As1 Na2 Te2 (P212121) by r2SCAN+rVV10 => V/N 29.3 Å³/atom; vs lab value: volume = 29.92 Å³/atom (diffraction)
Cu3 O7 Sr2 Y1 (Pmmm) by r²SCAN (remark: metallic, and in good metals electrons carry most of the heat) => bulk/shear modulus ratio 2.26, P-wave velocity VP 6.18 km/s, transverse acoustic velocity 3.26 km/s, mean acoustic wave velocity 3.64 km/s, θD 468 K, minimum lattice thermal conductivity 1.3 W/(m K)